First-principles data

Task: estimate the PBEsol result for LiCdB2 (No. 187) (pressurized to 6 GPa).
Answer: density of states within about 0.2 eV of the Fermi level 0.210 states/eV per atom and mean Fermi velocity 8.945 10⁵ m/s

Measurements on unstrained Mg2SiO4 (Pnma) find a volume of 10.37 Å³/atom (298 K, diffraction).
Q: What does PBEsol give for Mg2SiO4 (P-3m1) (+3% biaxial strain in the (10-10) plane)?
A: The volume is 10.9 Å³ per atom.

Q: What does PBE give for marcasite-type iron diselenide (uniaxial [001] strain of +1.5%) (remark: doubtful)?
A: The longest distance from Fe to its first shell of neighbours is 2.395 Å and the mean transverse strain is -0.330 %.

Experimentally, LiGaO2 (Pna21) has an electronic permittivity of 3.027 (along a, ellipsometry) and a refractive index of 1.7654 (at 589 nm, greatest principal value).
Task: estimate the PBE result for LiGaO2 (P63/mmc).
Answer: lowest optical phonon at the zone centre (negative if imaginary) -191.7 cm⁻¹, mean electronic relative permittivity 3.591, long-wavelength refractive index (mean over directions) 1.895 and birefringence (extraordinary less ordinary index) -0.249